Computed values

Crystal; Symmetry; Case; experiment; Theory; Remark; Result
Sn5Pb4Si3; P3m1, no. 156; -; -; DFT-r2SCAN; -; mean atomic volume 33.1 Å³ per atom
Cr3MnSe8; R-3m, no. 166; -1.5% biaxial strain parallel to (0001); -; vdW-DF2; -; magnetization M 0.81 μ_B/atom
β-CrPO4; -; ferromagnetic configuration; -; optB88-vdW; -; magnetization M 0.50 μ_B/atom
OF2; Pnma; at 4 GPa; -; rev-vdW-DF2; doubtful; hole effective mass (harmonic mean over directions) 3.733 m_0
BaScCoO6; P312, no. 149; -; -; BLYP; -; "density of states within about 0.2 eV of the Fermi energy 0.639 states/eV per atom; electron spin polarization in an energy window around EF -99.93 %; max. atomic spin moment ms 1.430 μ_B"
LiLu2RuO6; C2/m, no. 12; -; -; DFT-PBEsol; -; calculated band gap Eg 0.00 eV
Ca2Ir2Pb; Immm, no. 71; -; -; OFR2; -; calculated band gap Eg 0.00 eV
MgK2SiTeSe3; Cm, no. 8; constrained to the MgTl2SiTeSe3 lattice; -; AK13; doubtful; hole effective mass (harmonic mean over directions) 1.071 m_0
Cd3Mg3S2Se4; P3m1, no. 156; uniaxial [11-20] strain of -3%; -; DFT-r2SCAN; -; mean atomic volume 26.1 Å³ per atom
C12H11Cl3CoN6; P-1, no. 2; -; volume = 11.87 Å³/atom (100 K, diffraction); rVV10; -; mean atomic volume 11.7 Å³ per atom
Ta2V; I4/mmm, no. 139; -; -; DFT-r2SCAN; -; mean atomic volume 16.5 Å³ per atom
Ti2Se3; P21/m, no. 11; -; -; MACE-MPA-0 (machine-learned potential); -; incompressibility 53 GPa
La5As4Bi; I4/mmm, no. 139; uniaxial [110] strain of -3%; -; DFT-PBEsol; -; mean atomic volume 29.2 Å³ per atom
Pt2S3; R-3m; at 4.5 GPa; -; r²SCAN+D3(BJ); -; relative change in volume ΔV/V0 -6.975 %
Mn3Pd4In; I4/mmm, no. 139; under 8 GPa pressure; -; BEEF-vdW; "not the ground state; doubtful: it relaxed to a cell whose proportions differ from the given one's by over 8%"; mean atomic volume 15.3 Å³ per atom
Ag5Sn2; P-1, no. 2; -; -; PET-MAD-S 1.6 (machine-learned potential); without LO-TO splitting; ω_max(Γ) 137 cm-1
Ag2AuIn; P4/mmm; -; -; AM05; -; enthalpy of formation -0.12 eV/atom
SnSb4Te7; P-3m1, no. 164; -; formation enthalpy = -202.4 kJ/mol (powder, 298 K, EMF of concentration cells); vdW-DF2; -; enthalpy of formation -0.14 eV/atom
Sn6Ge5Si5; P3m1, no. 156; +2% biaxial strain parallel to (0001); -; DFT-r2SCAN; -; strain perpendicular to the (0001) plane -0.663 %
SrCo3B; Imma, no. 74; -; -; GAM; -; enthalpy of formation 0.36 eV/atom
β-Mg2V2O7; -; -1.5% biaxial strain parallel to (001); -; DFT-PBEsol; -; effective mass of electrons 5.27 m_0
KNaPuCl6; Cm; -; -; DFT-PBEsol; -; max. atomic spin moment ms 4.280 μ_B
In2O3; Cmc21, no. 36; -; In2O3 (R-3c): volume = 12.61 Å³/atom (diffraction); PET-MAD-S 1.6 (machine-learned potential); -; mean atomic volume 19.2 Å³ per atom
AlBSb2; R3m, no. 160; -; -; PET-OMat-S (machine-learned potential); -; enthalpy of formation 0.31 eV/atom
Ni10HgAu; C2/m, no. 12; -; -; DFT-r2SCAN; doubtful; mean atomic volume 11.9 Å³ per atom
Hf2AlC MAX phase; P63/mmc, no. 194; -; -; optB88-vdW; -; enthalpy of formation -0.85 eV/atom
BaScAgSe3; P21/m, no. 11; +1.6% biaxial strain parallel to (001); -; WC; -; hole effective mass (harmonic mean over directions) 0.476 m_0
BaCa5ZrO8; Immm, no. 71; constrained to the BaSr5ZrO8 lattice; -; AM05; -; calculated direct gap Eg,dir 3.284 eV
CoRhAl; P3m1; -; -; DFT-PBEsol; -; lowest zone-center optical phonon frequency (negative if imaginary) 75.22 cm-1
MoS2; R-3m; on the lattice of NbS2; -; optB88-vdW; -; "density of states within about 0.2 eV of the Fermi energy 0.463 states/eV per atom; Fermi velocity averaged over the Fermi surface 2.909 10⁵ m/s"
NbMnNi2; I4/mmm, no. 139; -; -; DFT-r2SCAN; -; magnetization M 0.70 μ_B/atom
Ta5Mo; P-3m1, no. 164; -; -; r²SCAN+rVV10; -; density of states within about 0.2 eV of the Fermi energy 1.089 states/eV per atom